First-principles data

V6WSi (vanadium tungsten silicide) in Pm-3 by GGA-PBEsol → D(E) averaged from about 0.4 eV below to about 0.4 eV above EF 0.939 states/eV per atom
D019 Fe3Ga by HISS → D(E) averaged from about 0.4 eV below to about 0.4 eV above EF 0.345 states/eV per atom, DOS spin polarization near EF -30.09 %, highest spin magnetic moment among all atomic sites 3.111 Bohr magnetons [observed: Fe3Ga (Fm-3m): ordered moment 1.7 μB (for Fe)]
Mg5Zn in R32, Al substituting for Zn, 1 in 8 by HISS → D(E) averaged from about 0.4 eV below to about 0.4 eV above EF 0.286 states/eV per atom
Sn4Te5 (tin telluride) in P-3m1, sulfur dopant on a tellurium site (S_Te) (site 1 of 3), 20% S by HSE → D(E) averaged from about 0.4 eV below to about 0.4 eV above EF 0.360 states/eV per atom
Sc6GeSe2S3 in C2/m, Hf substituting for Sc (site 2 of 2), 1 in 18 by r²SCAN → D(E) averaged from about 0.4 eV below to about 0.4 eV above EF 0.438 states/eV per atom
Ti3GeN2 in P6_3/mmc by HSE → D(E) averaged from about 0.4 eV below to about 0.4 eV above EF 0.339 states/eV per atom
AuAl7 in Fm-3m, Zn substituting for Al (next to 12 Al), 1 in 56 by optB88-vdW (remark: doubtful) → D(E) averaged from about 0.4 eV below to about 0.4 eV above EF 0.379 states/eV per atom
1T-VS2 in P-3m1 by LDA → D(E) averaged from about 0.4 eV below to about 0.4 eV above EF 0.701 states/eV per atom, highest spin magnetic moment among all atomic sites 0.000 Bohr magnetons
Sc3Ni4Ge4 (scandium nickel germanide) in Immm, silicon dopant on a germanium site (Si_Ge) (9-fold site), 1 in 12 by OFR2 → D(E) averaged from about 0.4 eV below to about 0.4 eV above EF 0.545 states/eV per atom
Hf2Zr2NbS10 (hafnium zirconium niobium sulfide) in P3m1, neutral sulfur vacancy (V_S) (site 8 of 10), 45-atom cell by r2SCAN+rVV10 → D(E) averaged from about 0.4 eV below to about 0.4 eV above EF 0.366 states/eV per atom
A15 Mo3Al, gallium dopant on a molybdenum site (Ga_Mo), 1 in 24 by GGA-PBEsol → D(E) averaged from about 0.4 eV below to about 0.4 eV above EF 0.505 states/eV per atom
MnIr7 intermetallic in I4/mmm, vanadium dopant on a manganese site, 1 in 4 by GGA-PBEsol → D(E) averaged from about 0.4 eV below to about 0.4 eV above EF 0.894 states/eV per atom, DOS spin polarization near EF 5.05 %, total magnetization of the cell 3.148 Bohr magnetons, highest spin magnetic moment among all atomic sites 2.970 Bohr magnetons
Co2B (cobalt boride) in I4/mcm, tantalum dopant on a cobalt site (Ta_Co), 1 in 16 by r2SCAN+rVV10 → D(E) averaged from about 0.4 eV below to about 0.4 eV above EF 0.645 states/eV per atom, DOS spin polarization near EF -46.06 %, total magnetization of the cell 17.39 Bohr magnetons, highest spin magnetic moment among all atomic sites 1.645 Bohr magnetons
Ni5AgIn9 in P31m, neutral In-on-Ni antisite (next to 8 In and 3 Ni), 30-atom cell by r²SCAN → D(E) averaged from about 0.4 eV below to about 0.4 eV above EF 0.257 states/eV per atom
eta-Fe5Si3, lithium dopant on an iron site (Li_Fe) (8-fold site), 10% Li by AM05 → D(E) averaged from about 0.4 eV below to about 0.4 eV above EF 0.841 states/eV per atom, DOS spin polarization near EF -21.56 %, total magnetization of the cell 10.78 Bohr magnetons, highest spin magnetic moment among all atomic sites 1.450 Bohr magnetons
YAlSn2 intermetallic in P4/mmm, neutral yttrium on the aluminum site (Y_Al), 32-atom cell by r²SCAN → D(E) averaged from about 0.4 eV below to about 0.4 eV above EF 0.439 states/eV per atom
Ag in Im-3m by LDA → D(E) averaged from about 0.4 eV below to about 0.4 eV above EF 0.299 states/eV per atom
TaRuPtPd intermetallic in Pmmm, neutral interstitial oxygen atom (O_i), 32-atom cell by HISS → D(E) averaged from about 0.4 eV below to about 0.4 eV above EF 0.418 states/eV per atom
HfNiSi2 (hafnium nickel silicide) in P4/nmm by MS-B86bl → D(E) averaged from about 0.4 eV below to about 0.4 eV above EF 0.591 states/eV per atom
YbRu2Si2 in I4/mmm, neutral Ru vacancy, 25-atom cell by r²SCAN (remark: doubtful: the average over energy may be far from the value at the Fermi level itself, and can even change the other way) → D(E) averaged from about 0.4 eV below to about 0.4 eV above EF 2.860 states/eV per atom
La4Sn3 in I-43d, Sb substituting for Sn, 1 in 12 by r²SCAN → D(E) averaged from about 0.4 eV below to about 0.4 eV above EF 0.628 states/eV per atom
Nb5Si3 (niobium silicide) in I4/mcm, gold dopant on a niobium site (Au_Nb) (11-fold site), 10% Au by TASK → D(E) averaged from about 0.4 eV below to about 0.4 eV above EF 0.390 states/eV per atom
HfAgGe2 (hafnium silver germanide) in P4/nmm, tin dopant on a germanium site (Sn_Ge) (next to 4 Ge and 4 Hf), 1 in 16 by BEEF-vdW → D(E) averaged from about 0.4 eV below to about 0.4 eV above EF 0.399 states/eV per atom
Au4Cu3In intermetallic in C2/m, neutral gold on the indium site (Au_In), 32-atom cell by r2SCAN+SOC (remark: doubtful) → D(E) averaged from about 0.4 eV below to about 0.4 eV above EF 0.301 states/eV per atom